orthorhombic Ni2CuAgC8N8 [Amm2] was studied in rev-vdW-DF2+U, where its total magnetic moment per atom equals 0.10 μB per atom.
cubic lanthanum tin oxide La3SnO [Pm-3m] was studied in BLYP, where its DOS near EF (about ±0.4 eV) equals 1.051 states/eV per atom.
trigonal BaSi2 was studied in SevenNet-0 (machine-learned potential) (remark: doubtful: it relaxed to a cell whose proportions differ from the given one's by over 8%), where its lowest optical-branch frequency at the BZ center (negative for an imaginary mode) equals 74.59 cm⁻¹.
rhombohedral zirconium tungsten carbide Zr2W2C3 [R-3m] was studied in r²SCAN, where its length of lattice vector a equals 3.161 angstrom, its c-axis lattice parameter equals 30.73 angstrom, its mass density equals 10.98 g/cm^3 and its average nearest-neighbor distance ⟨dNN⟩ equals 2.199 angstrom.
Within r2SCAN+D4, orthorhombic bismuth indium oxide BiInO3 [Pna2_1] is found to have an εs of 38.5. Measurements on BiInO3 (Pnma) find a static permittivity of 45 (film, impedance analyser).
orthorhombic ordered In0.5Ga0.5P [Cmmm] (at 1.5 gigapascals) was studied in r²SCAN, where its εs equals 11.1.
trigonal cesium lithium scandium chloride Cs2LiScCl6 [P-3m1] (with the lattice vectors of Cs2LiAlCl6) was studied in r²SCAN (remark: without LO-TO splitting), where its maximum zone-center phonon frequency (no LO-TO splitting) equals 423 cm⁻¹.
W4Rh [I4/m] was studied in r2SCAN+SOC, where its atomic volume equals 15.6 Å³/atom.
Within DD-r2SCANH+SOC, chalcopyrite ZnSnP2 [I-42d] (+2.4% biaxial strain in the (100) plane) is found to have a computed minimum direct band gap of 1.395 eV. Experimentally, unstrained ZnSnP2 (I-42d) has a band gap of 1.66 eV.
orthorhombic Y2S2Te [Immm] was studied in HSE06, where its highest Γ-point phonon frequency of the simulation cell equals 317.8 cm⁻¹.
AlPTeSe3 [P1] was studied in OFR2, where its heat of formation equals -0.31 eV/atom.
triclinic Au4Se4IBr3 [P1] was studied in PBEsol, where its lowest optical-branch frequency at the BZ center (negative for an imaginary mode) equals 20.74 cm⁻¹.
Within PET-OMat-S (machine-learned potential), Ba2LaRuO6 [R-3] (+2% uniaxial strain along [11-20], other dimensions held) (remark: not the ground state) is found to have a lowest optical-branch frequency at the BZ center (negative for an imaginary mode) of 33.08 cm⁻¹.
tetragonal intermetallic Hf2Au3Li [P4mm] (with the lattice vectors of Hf2Au3Cu) was studied in LDA, where its DOS near EF (about ±0.2 eV) equals 0.502 states/eV per atom.
Within r2SCAN+SOC, monoclinic Mg3CdS3Se [Cm] is found to have an atomic volume of 24.2 Å³/atom.
Within PBEsol, monoclinic cesium scandium gallium telluride Cs2ScGaTe4 [C2] (remark: without LO-TO splitting) is found to have a maximum zone-center phonon frequency (no LO-TO splitting) of 273 cm⁻¹.
Within B3LYP, tetragonal GdSeF [P4/nmm] (with the lattice vectors of GdSF) is found to have a maximum site-projected spin moment of 6.856 μB.
trigonal vanadium molybdenum phosphide VMoP2 [P-3m1] was studied in HSE06, where its B0 equals 224 GPa.
rhombohedral scandium zinc hafnium oxide Sc2ZnHfO6 [R3] was studied in r2SCAN+D3(BJ), where its heat of formation equals -3.36 eV/atom.
InAl3P2SbAs [Cm] was studied in PET-OMAD-S (machine-learned potential), where its atomic volume equals 24.2 Å³/atom.
cubic Na3TeF [Pm-3m] ((001) in-plane biaxial strain of -2.4%) was studied in WC, where its strain energy per atom equals 5.392 meV per atom and its average in-plane normal stress (+ tensile, − compressive) equals -1.864 GPa.
Within r²SCAN, monoclinic intermetallic MoAg [P2_1/m] is found to have a DOS near EF (about ±0.2 eV) of 0.498 states/eV per atom, an unscreened plasma energy averaged over polarisation directions of 5.134 eV and a ρ0λ averaged over transport directions of 11.43 10⁻¹⁶ Ω m².
Ti2PdNi3Al2 [P-4m2] (+1.5% shear strain between [001] and [100]) was studied in HSE06, where its DOS near EF (about ±0.2 eV) equals 0.516 states/eV per atom, its strain energy per atom equals -0.632 meV per atom and its σ_shear equals 0.571 GPa.
rhombohedral aluminum scandium oxide AlSc3O6 [R3] was studied in MACE-MPA-0 (machine-learned potential), where its B0 equals 178 GPa.